First-principles data

AgMg2AlSe4 in I-42m, (102) face by r2SCAN → ionisation energy 5.86 eV
Hg3BeTe4 in P-43m, (331) surface by r²SCAN+rVV10 → specific surface energy 0.38 J m-2
Al2SeS2 in I41md by diffusion Monte Carlo on cohesion (with LDA's fixed nodes, against r²SCAN+rVV10) → change in cohesive energy on going from DFT to diffusion QMC -0.12 eV per atom
manganese aluminum boride MAB phase, treated as non-magnetic by r2SCAN → compression modulus 258 GPa
hexagonal GST-147 in P-3m1 by r²SCAN+rVV10 → mass density 6.35 g cm⁻³, ΔE vs. competing phases 2 meV atom⁻¹, E_coh per atom 2.85 eV per atom [measured: density = 6.503 g/cm³ (trigonal, calculated from lattice parameters)]
CdPtTeO6 in P-31c by HSE06 → calculated E_g (direct) 3.59 eV
TaCo2B2 in I4/mmm by r2SCAN → formation energy per atom -0.50 eV per atom
La3Ge2Si2 in Immm by r2SCAN → magnetic moment per atom 0.00 μ_B/atom
SrSiF6 in R-3m by r²SCAN+rVV10 → magnetic moment per atom 0.00 μ_B/atom
Sr2CuTeO6 (strontium copper tellurate) in I4/m by spin-polarised G0W0@HSE06 → HSE06+G0W0 offset of the lowest empty d level above the conduction band minimum 0.00 eV
zinc blende silver fluoride by HSE06 → calculated E_g (direct) 1.89 eV [measured: AgF (Fm-3m): smallest direct gap = 4.63 eV (single crystal, direct transition at zone centre)]
La2Co3 in Cmce by PBEsol+DMFT at 600 K with a fixed double counting → magnetic-ion character at the poorer band edge in DMFT, set to 0 if gapless or if a wide band determines the gap 0.00 %, mean persistent Co moment (DMFT) 0.62 μ_B
SrCa2MgSi2O8 in P-3, (10-10) face by r2SCAN → specific surface energy 1.23 J m-2
Pb3CrO6 in Cmc2_1 by r2SCAN → magnetic moment per atom 0.00 μ_B/atom
NbBO4 in I41/amd by AFQMC on the volume (with the RPA's size correction) → bulk modulus from auxiliary-field quantum Monte Carlo 277.2 GPa, equilibrium volume V_0 from auxiliary-field QMC 8.80 Å³/atom, AFQMC volume correction -0.2 % [measured: volume = 8.81 Å³/atom (diffraction)]
Sr2PbO4-type manganese orthogermanate by r²SCAN+U → mass density 5.66 g cm⁻³, ΔE vs. competing phases 17 meV atom⁻¹ [measured: density = 5.68 g/cm³ (δ, Sr2PbO4 type, X-ray density)]